First-principles data

According to optB88-vdW, sodium niobium selenide (NaNbSe2) (space group P6_3/mmc) has a shear modulus (Hill average) of 42.61 GPa, a Young's modulus (Hill average) of 105.5 GPa, an elastic constant C11 of 130.8 GPa, an elastic constant C12 of 42.65 GPa and an elastic constant C13 of 36.63 GPa. At the GGA-PBEsol level, BaSrTiZrO6 (space group F-43m) (-2.4% biaxial strain in the (001) plane, other dimensions held) (remark: doubtful) shows a hole mass (harmonic mean over directions) of 1.170 m_e. According to GGA-PBEsol, pyrochlore Lu2Ti2O7 (space group Fd-3m) (-3% biaxial strain in the (001) plane) has an energy relative to the unstrained cell of 28.18 meV/atom and a mean in-plane stress, positive in tension of -13.76 GPa. At the r²SCAN level, B3Al2Sb5 (space group C2) shows a density of 5.174 g/cm³, a mean distance to the nearest neighbour of 2.376 Å, a lattice constant a of 12.41 Å, a lattice constant b of 5.657 Å, a lattice constant c of 8.825 Å and a β of the conventional cell of 133.9 °. At the GGA-PBE level, ordered Zr0.5Ti0.5O2 (space group I-4m2) (under biaxial strain of +2% in the (001) plane) shows a mean electron effective mass of 0.75 electron masses. According to GGA-PBEsol, MgZn2PAs (space group P3m1) has a volume of 17.9 Å³ per atom. According to GGA-PBEsol, a nanosheet of zirconium ditelluride (uniaxial strain of +0.5% parallel to the shortest primitive vector) has a mean distance to the nearest neighbour of 2.876 Å, a height between the outermost atoms of 3.624 Å, a shortest distance from Te to its first shell of neighbours of 2.876 Å, a longest distance from Te to its first shell of neighbours of 2.879 Å and a transverse strain in the plane of -0.112 %. At the GGA-PBEsol level, wurtzite boron arsenide (space group P6_3mc) (under biaxial strain of +2.4% in the (0001) plane) shows a static dielectric constant of 10.0. According to HSE, Cu3NbSe2S2 (space group Cmm2) (-0.5% biaxial strain in the (001) plane) has a calculated band gap of 2.38 eV. At the PET-OMat-S (machine-learned potential) level, intermetallic MnCoPd2 (space group Pmmm) ((100) in-plane biaxial strain of +2.4%, no out-of-plane cell relaxation) shows an energy relative to the unstrained cell of 15.92 meV/atom and a mean in-plane stress, positive in tension of 7.236 GPa. At the GGA-PBEsol level, rutile VO2 (space group P42/mnm) shows a density of states within about 0.2 eV of the Fermi level of 0.768 states/eV per atom. According to PBE+D3(BJ), PdS2 (space group Pbca) (-1% uniaxial strain along [001]) has a lattice constant a of 5.531 Å, a lattice constant b of 5.593 Å, a lattice constant c of 7.009 Å, a density of 5.225 g/cm³ and a longest distance from S to its first shell of neighbours of 2.348 Å. When PdS2 (Pbca) is measured, a = 5.46, b = 5.541, c = 7.531 Å (powder, on the paper's own axes). When unstrained PdS2 (Pbca) is measured, the density is 4.91 g/cm³.